Calculated properties

CaAcTeI3 [P21/m]
functional: r2SCAN+rVV10
V/N: 39.6 Å³ per atom

β-SrCN₂
functional: r2SCAN+rVV10
calculated density: 3.12 g cm⁻³
decomposition energy (negative if stable): -391 meV atom⁻¹
cohesive energy: 5.82 eV/atom

Si with 1×10¹⁵ cm⁻³ B at +0.5% strain
functional: VASP (PBEsol)
dopant ionisation energy: 33.9 meV
square root of the mean-square radius: 3.08 nm
freeze-out temperature: 67.3 K

Be71Al [P-62m]
functional: r²SCAN
V/N: 8.0 Å³ per atom

Li₃AgRe₄O₈F₁₆ [P1]
functional: r2SCAN+rVV10
V/N: 12.8 Å³ per atom

Lu3InSe6 [R-3]
functional: r2SCAN+rVV10
formation energy per atom: -1.70 eV/atom

CaBe2Ge2-type BaPt₂As₂, (1 1 2) facet
functional: r²SCAN
surface energy γ: 0.60 J/m^2

intermetallic NaThPb₄ [P4/mmm]
functional: r2SCAN+rVV10
calculated density: 10.59 g cm⁻³
cohesive energy: 3.62 eV/atom
density of states at the Fermi level: 0.558 per eV per atom

CsCl-type VTc
functional: PBE
V/N: 13.8 Å³ per atom
experiment: volume 13.84 Å³/atom (diffraction)

Zn2ScO2N [P-3m1]
functional: r²SCAN
formation energy per atom: -1.88 eV/atom

lanthanum nickel silicide LaNi₂Si₂ [I4/mmm], (1 1 2) facet, spin polarisation off
functional: r2SCAN+rVV10
work function: 3.90 eV

fluorite-type BaBr₂
functional: r2SCAN+U ΔSCF, scaled to measurement
absorption energy E_abs of the lowest Eu²⁺ 4f→5d transition: 3.21 eV
photon energy of the Eu²⁺ 5d–4f luminescence: 3.11 eV